Computed values

Crystal & Space group & Method & Remark & Result & measured \\
\hline
Cd1 Ni1 O4 Sn1 & Imma, No. 74 & r2SCAN & - & maximum local moment m$_{max}$ 1.65 μ_B; net magnetization 0.00 T; energy of the lowest non-ferromagnetic order relative to the ferromagnetic state -8 meV per magnetic atom & - \\
O16 Ru1 Zn15 & P1, No. 1 & r2SCAN & the magnetic order is undecided & maximum local moment m$_{max}$ 2.29 μ_B; net magnetization 0.12 T; energy of the lowest non-ferromagnetic order relative to the ferromagnetic state -1 meV per magnetic atom & - \\
lacunar spinel GaNb$_{4}$Se$_{8}$ & - & r2SCAN & the magnetic order is undecided & maximum local moment m$_{max}$ 0.13 μ_B; net magnetization 0.03 T; magnitude of the spin polarization at the Fermi level 52 %; energy of the lowest non-ferromagnetic order relative to the ferromagnetic state 2 meV per magnetic atom & - \\
Pd15 Se32 Tc1 & P$\bar{1}$, No. 2 & r2SCAN & the magnetic order is undecided & maximum local moment m$_{max}$ 1.34 μ_B; net magnetization 0.02 T; magnitude of the spin polarization at the Fermi level 33 %; energy of the lowest non-ferromagnetic order relative to the ferromagnetic state 1 meV per magnetic atom & - \\
Sr23PdSn4O32 & Cmmm & r2SCANh & the magnetic order is undecided & maximum local moment m$_{max}$ 1.30 μ_B; net magnetization 0.02 T & - \\
As1 Co2 Sn1 & P2$_{1}$/c, No. 14 & r2SCAN+rVV10 & the magnetic order is undecided & maximum local moment m$_{max}$ 0.43 μ_B; net magnetization 0.00 T; magnitude of the spin polarization at the Fermi level 0.00 %; energy of the lowest non-ferromagnetic order relative to the ferromagnetic state -2 meV per magnetic atom & - \\
Al2 Fe3 Ge1 & P6$_{3}$/mmc, No. 194 & r2SCAN & - & maximum local moment m$_{max}$ 2.31 μ_B; net magnetization 0.00 T; magnitude of the spin polarization at the Fermi level 0.00 %; energy of the lowest non-ferromagnetic order relative to the ferromagnetic state -53 meV per magnetic atom & - \\
BaVO3 & P1 & r2SCAN+U & - & maximum local moment m$_{max}$ 1.40 μ_B; net magnetization 0.00 T; energy of the lowest non-ferromagnetic order relative to the ferromagnetic state -5 meV per magnetic atom & - \\
FeNi12Sn3 & P4/mmm & r2SCAN & the magnetic order is undecided & maximum local moment m$_{max}$ 3.24 μ_B; net magnetization 0.37 T; magnitude of the spin polarization at the Fermi level 33 %; energy of the lowest non-ferromagnetic order relative to the ferromagnetic state 1 meV per magnetic atom & - \\
Al1 Ga4 Mn1 & I4/mcm, No. 140 & r2SCAN & - & maximum local moment m$_{max}$ 2.76 μ_B; net magnetization 0.00 T; magnitude of the spin polarization at the Fermi level 0.00 %; energy of the lowest non-ferromagnetic order relative to the ferromagnetic state -39 meV per magnetic atom & - \\
Zn35MoO36 & Cm & r2SCAN & - & maximum local moment m$_{max}$ 1.52 μ_B; net magnetization 0.04 T & - \\
Mn16 O31 Te1 & Cm, No. 8 & r2SCAN+U & the magnetic order is undecided & maximum local moment m$_{max}$ 3.24 μ_B; net magnetization 1.31 T; magnitude of the spin polarization at the Fermi level 100 % & - \\
Bi2 Er6 Mn1 & P$\bar{6}$2m, No. 189 & r2SCAN & 4f moments left out & maximum local moment m$_{max}$ 3.65 μ_B; net magnetization 0.05 T; magnitude of the spin polarization at the Fermi level 14 %; energy of the lowest non-ferromagnetic order relative to the ferromagnetic state 59 meV per magnetic atom & - \\
V3Co & Fm-3m & r2SCAN & - & maximum local moment m$_{max}$ 1.32 μ_B; net magnetization 0.19 T; magnitude of the spin polarization at the Fermi level 25 %; energy of the lowest non-ferromagnetic order relative to the ferromagnetic state 12 meV per magnetic atom & - \\
Mn2B3 & Cmcm & r2SCAN+rVV10 & the magnetic order is undecided & maximum local moment m$_{max}$ 2.33 μ_B; net magnetization 1.35 T; magnitude of the spin polarization at the Fermi level 8 %; energy of the lowest non-ferromagnetic order relative to the ferromagnetic state 1 meV per magnetic atom & - \\
TiCd & P4/nmm & r2SCAN & - & maximum local moment m$_{max}$ 0.53 μ_B; net magnetization 0.00 T; magnitude of the spin polarization at the Fermi level 0.00 %; energy of the lowest non-ferromagnetic order relative to the ferromagnetic state -4 meV per magnetic atom & - \\
As3 Mn1 & Im$\bar{3}$, No. 204 & r2SCAN & - & maximum local moment m$_{max}$ 3.58 μ_B; net magnetization 0.00 T; magnitude of the spin polarization at the Fermi level 0.00 %; energy of the lowest non-ferromagnetic order relative to the ferromagnetic state -20 meV per magnetic atom & - \\
wolframite-type FeVO$_{4}$ & P2/c, No. 13 & r2SCAN+U & - & maximum local moment m$_{max}$ 3.90 μ_B; net magnetization 0.00 T; energy of the lowest non-ferromagnetic order relative to the ferromagnetic state -28 meV per magnetic atom & FeVO4 (P-1): ordered moment 4.51 μB (for Fe, the largest of three sites, along the ellipse's major axis, at 2 K, by neutron diffraction) \\
Bi8 Ge1 O48 Sr16 Y7 & P1, No. 1 & r2SCANh & the magnetic order is undecided & maximum local moment m$_{max}$ 0.16 μ_B; net magnetization 0.01 T & - \\
B2 CoGa & - & r2SCAN & - & maximum local moment m$_{max}$ 0.72 μ_B; net magnetization 0.00 T; magnitude of the spin polarization at the Fermi level 0.00 %; energy of the lowest non-ferromagnetic order relative to the ferromagnetic state -39 meV per magnetic atom & - \\
Fe1 Pu1 Si2 & P2$_{1}$/m, No. 11 & r2SCAN & - & maximum local moment m$_{max}$ 4.65 μ_B; net magnetization 0.00 T; magnitude of the spin polarization at the Fermi level 0.00 %; energy of the lowest non-ferromagnetic order relative to the ferromagnetic state -63 meV per magnetic atom & - \\
Ir1 Sc6 Te2 & P$\bar{6}$2m, No. 189 & r2SCAN & the magnetic order is undecided & maximum local moment m$_{max}$ 0.08 μ_B; net magnetization 0.05 T; magnitude of the spin polarization at the Fermi level 6 %; energy of the lowest non-ferromagnetic order relative to the ferromagnetic state 1 meV per magnetic atom & - \\
Ga1 Ge1 Sm2 & P2$_{1}$/m, No. 11 & r2SCAN & 4f moments left out; the magnetic order is undecided & maximum local moment m$_{max}$ 0.13 μ_B; net magnetization 0.09 T; magnitude of the spin polarization at the Fermi level 1 % & - \\
RuNbO4 & Cmmm & r2SCAN & the magnetic order is undecided & maximum local moment m$_{max}$ 0.75 μ_B; net magnetization 0.20 T; magnitude of the spin polarization at the Fermi level 72 % & - \\